| formula | space group | system | functional | remark | volume per atom [A^3/atom] | experiment |
|---|---|---|---|---|---|---|
| BeAg2GeTe3S | P1 | - | DFT (PBEsol) | - | 25 | - |
| PtMo2Se4Te2 | P-6m2 | - | SCAN+rVV10 | - | 23 | - |
| Ag8In3Sn | R3m, no. 160 | under uniaxial strain of +2% in the [0001] direction | PET-OMat-S (machine-learned potential) | - | 21 | - |
| SmSF | P4/nmm, no. 129 | under an applied pressure of 12 GPa | MACE-MPA-0 (machine-learned potential) | - | 16 | SmSF (P4/nmm) at ambient pressure: volume = 17.29 Å³/atom (diffraction) |
| Nb4CrCuB4 | P4/m, no. 83 | - | rev-vdW-DF2 | - | 11 | - |
| WMnFeGa | F-43m, no. 216 | - | DFT (PBEsol) | - | 12 | - |
| Sn4SSe3 | C2/m | -2.4% uniaxial strain along [001] | PET-MAD-S 1.6 (machine-learned potential) | - | 27 | - |
| TaNb3Mo3Al | R3, no. 146 | ε_biax = -1.5% in the (11-20) plane | DFT (PBEsol) | - | 16 | - |
| FePt3 | R-3m, no. 166 | - | EAM (force field) | - | 14 | FePt3 (Pm-3m): volume = 14.42 Å³/atom (diffraction) |
| ordered MgP0.5As1.5 | Cmc2_1, no. 36 | - | DFT (PBEsol) | - | 24 | - |
| MoSbF6 | R-3, no. 148 | - | PET-OMat-S (machine-learned potential) | doubtful: it relaxed to a cell whose proportions differ from the given one's by over 8% | 19 | - |
| CsCl-type lanthanum antimonide | Pm-3m, no. 221 | - | PET-MAD-S 1.6 (machine-learned potential) | - | 32 | LaSb (Fm-3m): volume = 33.93 Å³/atom (diffraction) |
| Mg3Ru2In2 | R-3m, no. 166 | - | BEEF-vdW | - | 19 | - |
| Cu6SiO8 | Fm-3m, no. 225 | under an applied pressure of 6 GPa | rMS-RPBEl | - | 12 | - |
| NaCuNiSe2 | Cm, no. 8 | - | SevenNet-0 (machine-learned potential) | - | 19 | - |
| Rh2AgGe | Fm-3m | - | r2SCAN meta-GGA | - | 15 | - |